Q: What does PBEsol+SOC give for a sheet of SnYSbTe4 (remark: doubtful)?
A: The electron affinity (EA) is 5.52 eV.

In the lab, YInO3 (P63cm) shows a band gap of 3.8 eV (powder, diffuse reflectance edge).
Q: What does B3LYP give for YInO3 (yttrium indium oxide) (R32, rhombohedral)?
A: The computed energy band gap is 4.39 eV.

Q: What does GW (G₀W₀@PBE) give for half-Heusler ScPtSb (F-43m, cubic)?
A: The computed energy band gap is 0.72 eV.

Task: estimate the DFT-PBE result for FeMnPdNi (Pmmm, orthorhombic) (-1% uniaxial strain along [010]).
Answer: volume 13.1 Å^3/atom